First-principles data

Crystal; Symmetry; System; Functional; Remark; Result; expt.
VTcSi4; P6422; -; r2SCAN; -; net moment 0.0 μB/atom; -
trigonal intermetallic RuIrZn6; P-3m1; (0001) surface plane; r2SCAN; -; surface energy 1.1 J/m2; -
monoclinic PbYBi10OSe8; Cm; (001) surface plane; the study of a molecule's splitting in DFT (r2SCAN, on a path from the gas that only a learned potential relaxed); on the Se side of (001); barrier to splitting gaseous H2O in r2SCAN 0.00 eV; -
monoclinic yttrium beryllium oxide Y2Be2O5; C2/c; -; r2SCAN; -; energy of formation -3.4 eV/atom; -
monoclinic ZnSc3InGa4TiO15; P21; -; r2SCAN; -; energy of formation -2.7 eV/atom; -
tetragonal PtGe3O8; P-421m; -; r2SCAN; -; volume 10 Å³/atom; -
monoclinic Cu2Ga2TeSe3; C2; -; r2SCAN; -; "density 5.66 g/cm³; energy above competing phases 14 meV/atom; cohesive energy 3.42 eV/atom"; -
rhombohedral strontium tin arsenide SrSnAs2; R-3m; -; r2SCAN+rVV10; -; net moment 0.0 μB/atom; -
tetragonal Cs2Ba2HfNb2O10; I4/mmm; -; r2SCAN; -; "mean surface energy of the equilibrium shape 0.21 J/m²; share of the equilibrium shape on its main form of face 83 %; flatness of the equilibrium shape 9.02; elongation of the equilibrium shape 1; sphericity of the equilibrium shape 0.46"; -
Rb2Li4O3; I4/mmm; -; optB86b-vdW; -; "depth of a free layer's highest filled level below the vacuum's 1.72 eV; step in the vacuum level across a free layer 0.00 eV; calculated excess of a free layer's band gap over the crystal's -1.89 eV; net moment of a free layer 0 μB per nm²; exfoliation energy 13.8 meV/Å²"; -
rhombohedral gadolinium oxide Gd2O3; R-3m; -; HSE06; -; calculated least direct gap 5.11 eV; Gd2O3 (C2/m): optical gap 5.1 eV (roughly, at an unstated temperature, by electron energy-loss spectroscopy, on a thinned polycrystal)
triclinic calcium molybdenum selenide CaMo3Se4; P-1; -; HSE06; -; calculated band gap 1.7 eV; -
MgMnAl2; P4/nmm; -; r2SCAN; -; energy of formation -0.1 eV/atom; -
rhombohedral SiNF; R3m; -; r2SCAN+rVV10; -; exfoliation energy 24.5 meV/Å²; -
cubic zinc gallium nitride ZnGa26N27; F-43m; element: N; r2SCAN, harmonic; -; root-mean-square displacement of N along one axis at 298 K by r2SCAN 0.063 Å; -
monoclinic magnesium vanadium fluoride MgV2F12; P21; -; r2SCAN+U+rVV10; -; "shear modulus 15 GPa; Young's modulus 37 GPa"; -
cubic calcium ruthenium oxide Ca3RuO; Pm-3m; (221) surface plane; r2SCAN; -; surface energy 0.9 J/m2; -
Ga4Al2O9; C2/m; carriers: electrons; HSE06; -; least vertical distance from the electrons' band to the next, near its edge, in HSE06, up to 5 eV 0.75 eV; -
triclinic zirconium nitride Zr16N17; P-1; -; r2SCAN; -; "shear modulus 158 GPa; Young's modulus 391 GPa"; -
half-Heusler TiIrAs; F-43m; (110) surface plane; r2SCAN; -; surface energy 1.9 J/m2; -
cubic ordered Mg0.25Zn0.75Te; P-43m; -; r2SCAN+rVV10; -; volume 29 Å³/atom; -
monoclinic titanium oxide Ti5O7; C2/m; (20-3) surface plane; r2SCAN; -; surface energy 1.0 J/m2; -
tetragonal Li4MgGa2SnO8; P43212; -; r2SCAN; -; "shear modulus 81 GPa; Young's modulus 201 GPa"; -
tetragonal intermetallic Ni3CuZn4; I4/mmm; (101) surface plane, slab: large; the study of adsorption in HSE06+D4 (starting from r2SCAN's structures); -; "adsorption energy of H by HSE06+D4 -0.78 eV; adsorption energy of CH3 by HSE06+D4 0.37 eV; adsorption energy of H less that of CH3 by HSE06+D4 -1.15 eV"; -
Ge3Si; P-4m2; -; HSE06; -; calculated least direct gap 1.17 eV; -
triclinic Zn11SnTe8Se4; P1; -; r2SCAN; -; "shear modulus 20 GPa; Young's modulus 53 GPa"; -
monoclinic KHf7NbC2N8; Pm; -; r2SCAN; -; "density 9.56 g/cm³; energy above competing phases 53 meV/atom; cohesive energy 7.13 eV/atom; states at Fermi level 0.11 per eV per atom"; -
monoclinic magnesium zinc beryllium telluride MgZn2Be3Te6; C2; -; HSE06 with spin-orbit coupling where it matters, averaged at 300 K, over all directions; -; mean hole mass in HSE06 0.48 mₑ; -
monoclinic bismuth niobium telluride BiNb11Te16; Pm; (001) surface plane, slab: large; the study of adsorption in BEEF-vdW (on RPBE's structures); -; "spread of the adsorption energy of H over BEEF-vdW's ensemble 0.08 eV; spread of the adsorption energy of N over BEEF-vdW's ensemble 0.19 eV; spread of the adsorption energy of H less that of N over BEEF-vdW's ensemble 0.15 eV"; -
tetragonal hafnium nitride Hf12N13; I4/m; -; r2SCAN; -; "shear modulus 172 GPa; Young's modulus 423 GPa"; -
cubic yttrium bismuth oxide YBi3O6; Ia-3; -; r2SCAN+U; -; "shear modulus 15 GPa; Young's modulus 45 GPa"; -
tetragonal sodium lithium aluminum telluride NaLiAl2Te4; I-4; -; r2SCAN; -; net moment 0.0 μB/atom; -